First-principles data

We ran DFT-LDA on Cl substituting for O in rock-salt SrO (Fm-3m) (1 in 16) and found that its lattice constant a is 5.103 Å, its mean distance from the doped site to its 6 nearest neighbours is 2.736 Å and its change in volume per atom is 2.623 %.
We ran DFT (PBEsol) on AlBN2 (P3m1) (under -2% of biaxial strain in the (0001) plane (on the ordered crystal's own axes)) and found that its lattice constant a is 2.785 Å and its lattice constant c is 9.410 Å.
We ran r2SCAN+D3(BJ) on trigonal Te (P3121) and found that its lattice constant a is 4.470 Å and its lattice constant c is 5.934 Å. In the lab, it shows a = 4.457, c = 5.927 Å (A8 (Se type), hexagonal, 298 K).
We ran DFT (PBEsol) on O_C (next to 2 Nb and 4 Ta) in TaNbCN (Pm, #6) (25% O) and found that its lattice constant a is 5.123 Å, its lattice constant b is 2.865 Å, its lattice constant c is 5.924 Å, its mean distance from the doped site to its 6 nearest neighbours is 2.256 Å and its change in volume per atom is -0.606 %.
We ran r2SCAN meta-GGA on SnGe3Si2N8 (Pm) and found that its lattice constant a is 7.964 Å, its lattice constant b is 3.076 Å and its lattice constant c is 8.071 Å.
We ran DFT (PBE) on ZrTiO₄ (I-4m2, #119) and found that its lattice constant a is 3.919 Å and its lattice constant c is 10.26 Å.
We ran DFT (PBE) on WZ InP and found that its lattice constant a is 4.203 Å, its lattice constant c is 6.896 Å, its density is 4.589 g/cm³, its mean distance to the nearest neighbour is 2.576 Å and its shortest distance between two atoms is 2.576 Å. Experimentally, InP (F-43m) has a density of 4.78 g/cm³ (single crystal, 298 K). Experimentally, InP (P63mc) has a = 4.142, c = 6.801 Å (nanostructure, X-ray diffraction).
When NbWSi4 (Cmmm) is calculated with DFT (PBEsol), the lattice constant a is 4.566 Å, the lattice constant b is 7.987 Å and the lattice constant c is 4.566 Å.
We ran DFT (PBEsol) on Sb_Sn in L12 LaSn₃ (1 in 24) and found that its lattice constant a is 4.737 Å, its mean distance from the doped site to its 12 nearest neighbours is 3.356 Å and its change in volume per atom is 0.017 %.
We ran PBE+D3(BJ) on Ti_Sb in tetradymite-type Sb₂SeTe₂ (3.85% Ti) and found that its lattice constant a is 4.184 Å, its lattice constant c is 29.48 Å, its mean distance from the doped site to its 6 nearest neighbours is 2.734 Å and its change in volume per atom is 0.209 %.
When W substituting for Ti (next to 6 Se) in Ti2SSe3 (P3m1) (1 in 8) is calculated with PBE+D3(BJ), the lattice constant a is 3.388 Å, the lattice constant c is 12.17 Å, the mean distance from the doped site to its 6 nearest neighbours is 2.536 Å and the change in volume per atom is -1.197 %.
We ran DFT (PBE) on Si_In in YInN₂ (P4/nmm, #129) (1 in 8) and found that its lattice constant a is 3.452 Å, its lattice constant c is 9.390 Å, its mean distance from the doped site to its 6 nearest neighbours is 2.212 Å and its change in volume per atom is 0.193 %.
When baddeleyite-type TiO₂ (P2₁/c, #14) is calculated with DFT (PBEsol), the lattice constant a is 4.783 Å, the lattice constant b is 4.864 Å, the lattice constant c is 5.004 Å, the density is 4.628 g/cm³, the mean distance to the nearest neighbour is 1.911 Å and the β of the conventional cell is 100.0 °. Experimentally, it has a density of 4.72 g/cm³ (akaogiite).
We ran DFT (PBEsol) on MgSc₂Ga₂ (P4/mbm, #127) and found that its lattice constant a is 7.174 Å and its lattice constant c is 3.769 Å. When it is measured, a = 7.158, c = 3.917 Å (293 K, diffraction).
When rhombohedral perovskite LaAlO₃ is calculated with DFT (PBEsol), the lattice constant a is 5.353 Å, the lattice constant c is 13.04 Å, the density is 6.583 g/cm³, the mean distance to the nearest neighbour is 2.016 Å and the shortest distance between two atoms is 1.899 Å. In experiments on it, a = 3.79 Å (rhombohedrally distorted perovskite, pseudo-cubic cell) and the density is 6.51 g/cm³ (rhombohedral perovskite).
We ran PBE+D3(BJ) on WSSe (Cm, #8) and found that its lattice constant a is 12.66 Å, its lattice constant b is 3.218 Å, its lattice constant c is 5.570 Å, its density is 8.743 g/cm³, its mean distance to the nearest neighbour is 2.447 Å and its β of the conventional cell is 99.16 °.
We ran DFT (PBE) on Cl_O (site 1 of 4) in LaYTa₂O₈ (P2, #3) (12.5% Cl) and found that its lattice constant a is 5.508 Å, its lattice constant b is 6.856 Å, its lattice constant c is 5.228 Å, its mean distance from the doped site to its nearest neighbour is 2.498 Å and its change in volume per atom is 17.36 %.
We ran DFT (PBE) on Al₃GaO₆ (Cm, #8) and found that its lattice constant a is 12.10 Å, its lattice constant b is 2.982 Å and its lattice constant c is 5.720 Å.
When Na2CuTiS4 (P-6m2) is calculated with r2SCAN meta-GGA, the lattice constant a is 4.048 Å and the lattice constant c is 11.71 Å.
We ran DFT (PBE) on NaCuO₂ (C2/m, #12) and found that its lattice constant a is 6.649 Å, its lattice constant b is 2.780 Å and its lattice constant c is 6.129 Å. Experiment gives NaCuO2 (C2/m) a = 6.351, b = 2.747, c = 6.103 Å (powder, time-of-flight neutron diffraction, on the paper's own axes).
We ran DFT (PBE) on In_Cd (site 2 of 2) in Cd₂MnS₃ (P3m1, #156) (5.56% In) (remark: not the ground state) and found that its lattice constant a is 4.124 Å, its lattice constant c is 10.06 Å, its mean distance from the doped site to its 4 nearest neighbours is 2.530 Å and its change in volume per atom is 0.146 %.
We ran DFT (PBEsol) on Y_Sr in SrAl₄ (I4/mmm, #139) (1 in 5) and found that its lattice constant a is 4.375 Å, its lattice constant c is 11.14 Å, its mean distance from the doped site to its 16 nearest neighbours is 3.426 Å and its change in volume per atom is -2.176 %.
We ran DFT-LDA on GaAlNP (P3m1, #156) and found that its lattice constant a is 3.455 Å, its lattice constant c is 11.33 Å, its density is 4.018 g/cm³, its mean distance to the nearest neighbour is 2.046 Å and its shortest distance between two atoms is 1.869 Å.
When NbP (I4₁md, #109) is calculated with DFT (PBE), the lattice constant a is 3.343 Å, the lattice constant c is 11.43 Å, the density is 6.441 g/cm³, the mean distance to the nearest neighbour is 2.540 Å and the shortest distance between two atoms is 2.540 Å. Measurements on it find a = 3.325, c = 11.38 Å (NbP type, room-temperature phase) and a density of 6.5 g/cm³ (tetragonal, 298 K).